Simulation summary

Crystal	Space group	Case	Theory	Remark	Result	lab value
silver tetrabromoaluminate	P-42c	-	DFT-HSE06	-	calculated band gap 4.38 eV	-
L21 Fe2VSi (331) surface	-	-	DFT-r2SCAN	-	surface energy 2.63 J/m²	-
Li2In5	C2/m	-	DFT-r2SCAN	-	formation energy -0.21 eV per atom	-
ScWO4	Cmmm	-	Boltzmann equation in r2SCAN+U	-	share of the lattice thermal conductivity that is tunnelling between modes at 300 K by the Boltzmann equation in r2SCAN+U 1.62 %; mean width of the phonons, as a share of their frequency, at 300 K by the Boltzmann equation in r2SCAN+U 1.62 %	-
Cu2CdSnTe2S2	C2	-	r2SCAN+rVV10	-	net magnetic moment 0.00 μB per atom	-
strontium gallium sulfide	Cccm	-	DFT-r2SCAN	-	electronic permittivity 4.76; lowest optical vibration at Γ 61 cm⁻¹; highest vibration at Γ, with the longitudinal shift 406 cm⁻¹; mean frequency of the polar vibrations 152 cm⁻¹	-
zinc-blende BePo	F-43m	start: r²SCAN	GW (G0W0 from r2SCAN)	-	calculated band gap 2.63 eV	-
niobium(II) sulfide	P-6m2	wavelength: 633, thickness: 10	DFT-PBEsol	-	contrast of the reflectance between polarisations at 633 nm 5 points; mean absorption of a small sphere in water from 400 to 700 nm 11.2 μm² per μm³; mean absorption of a small sphere in water from 700 to 1350 nm 9.2 μm² per μm³; mean ε2 of the transitions between bands from 800 to 2500 nm 23.1	-
CdGa10O16	R3m	-	DFT-r2SCAN	-	formation energy -1.98 eV per atom	-
Pd3Pb2P	P4_132	spin-orbit: if heavy	Ziman's formula (on r2SCAN's electron-phonon coupling, with PBEsol's spin-orbit correction)	-	rise of the phonon-limited resistivity with temperature at 300 K in r2SCAN, with any correction for spin-orbit coupling 0.343 % per K	-
ScZn2Ge	P4/mmm	-	DFT-r2SCAN	-	volume 16.3 Å³ per atom	-
Sc2Al3 (111) surface	Fdd2	-	DFT-r2SCAN	-	surface energy 1.43 J/m²	-
K2PdBi2	Cmcm	-	r2SCAN+rVV10	-	density 6.00 g/cm³; energy above competing phases -10 meV/atom; cohesive energy 2.73 eV/atom	-
Zr3InN	Pm-3m	-	DFT-r2SCAN	-	root-mean-square Fermi velocity 2.12 10⁵ m/s; plasma frequency along a 2.24 eV; plasma frequency along b 2.24 eV; plasma frequency along c 2.24 eV	-
TiMnAs2	P-3m1	-	DFT-r2SCAN	-	net magnetic moment 1.05 μB per atom	-
CsAgCu2Cl4	I222	-	r2SCAN+rVV10	-	bulk modulus 16 GPa	-
MgCr2O4	Fd-3m	temperature: 300, mass of: Mg, mass: 54.9	Boltzmann equation in r2SCAN+U, with Mg's mass set to 54.9	without scattering by spins	lattice thermal conductivity along b at 300 K by the Boltzmann equation in r2SCAN+U, with one element's mass changed 51.63 W/(m K); lattice thermal conductivity along c at 300 K by the Boltzmann equation in r2SCAN+U, with one element's mass changed 51.63 W/(m K)	-
Nd3GaO6	Cmc2_1	-	DFT-HSE06	-	lattice thermal conductivity along a at 300 K by the Boltzmann equation in HSE06 3.74 W/(m K); lattice thermal conductivity along b at 300 K by the Boltzmann equation in HSE06 3.05 W/(m K); lattice thermal conductivity along c at 300 K by the Boltzmann equation in HSE06 5.04 W/(m K); free path beyond which half of the heat is carried at 300 K by the Boltzmann equation in HSE06 51.5 nm; mean lattice thermal conductivity with one isotope of each element at 300 K by the Boltzmann equation in HSE06 3.96 W/(m K); share of the heat-carrying phonons' scattering that is by four-phonon collisions at 300 K by the Boltzmann equation in HSE06 5.7 %	-
Ba3Lu4O9	R3	-	HSE06, on the structure from r2SCAN, of the electrons alone, at long wavelengths	-	refractive index in HSE06 1.940; birefringence in HSE06 0.024	-
CaPb3	Pm-3m	-	DFT-r2SCAN	-	density 9.26 g/cm³; energy above competing phases -49 meV/atom; cohesive energy 3.04 eV/atom; states at Fermi level 0.26 per eV per atom	-
Te4O9 (0001) surface	R-3	-	r2SCAN+rVV10	-	surface energy 0.27 J/m²	-
HfNF	P2_1/c	-	DFT-HSE06	-	calculated least direct gap 4.15 eV	-
Th3InC2	P6_3/mmc	-	DFT-r2SCAN	-	net magnetic moment 0.00 μB per atom	-
La2MgTiO6	P21/c	(112) surface	r2SCAN+rVV10	perhaps lowered by a distortion	surface energy 1.43 J/m²	-
silver indium ditelluride	I-42d	-	Boltzmann equation in r2SCAN+rVV10	-	ratio of the best direction's lattice thermal conductivity to the worst's at 300 K by the Boltzmann equation in r2SCAN 1.08; lattice thermal conductivity in its worst direction at 300 K by the Boltzmann equation in r2SCAN 1.57 W/(m K); mean width of the phonons, as a share of their frequency, in r2SCAN with dispersion forces at 300 K 5.0 %; mean lattice thermal conductivity at 300 K by the Boltzmann equation in r2SCAN 1.61 W/(m K)	thermal conductivity = 1.55 W/(m K) (chalcopyrite)
MgB2O4	C2/c	-	DFT-HSE06	-	lattice thermal conductivity in its best direction at 300 K by the Boltzmann equation in HSE06 28.52 W/(m K)	-
CdGa4As4S	Cm	-	r2SCANh	without LO-TO splitting	highest zone-center phonon frequency 310 cm⁻¹	-
Mn2O(BO3)	P21/c	-	r2SCAN+U	-	shear modulus 55 GPa; Young's modulus 145 GPa	-
ZnAs2	P21/c	-	DFT-r2SCAN	-	volume 23.2 Å³ per atom	volume = 23.29 Å³/atom (diffraction)
U2Rh12Si7	P-3	-	DFT-r2SCAN	-	formation energy -0.92 eV per atom	-
thorium orthogermanate	I4_1/amd	-	r2SCAN+rVV10	-	calculated least direct gap 4.84 eV	-
Pd2Bi	I4/mmm	-	r2SCAN, with independent particles	-	film's extinction coefficient k at 365 nm 2.81; film's refractive index n at 365 nm 1.88	-